With rVV10, we obtain for WMo3O12 [Pm] (+1.2% biaxial strain in the (001) plane) a computed E$_{g}$^dir of 2.477 eV.
With AM05, we obtain for InGa3PAs3 [Pm] (-0.75% uniaxial strain along [010]) (remark: doubtful: the gap is so narrow that the bands may be crossed or inverted) a computed E$_{g}$^dir of 0.120 eV.
In experiments on BaZr0.5Sn0.5O3 (alloy, Pm-3m) at ambient pressure, the band gap is 4.2 eV (UV-vis diffuse reflectance at room temperature). With GW (G₀W₀@PBE), we obtain for Ba2ZrSnO6 [Fm-3m] (at 6 GPa) a computed E$_{g}$^dir of 6.192 eV.
With HSE06@PBE, we obtain for tetragonal YSi$_{2}$TaO$_{8}$ [I$\bar{4}$m2, tetragonal] (shear strain of +3% between the [001] and [110] directions) a computed E$_{g}$^dir of 5.705 eV.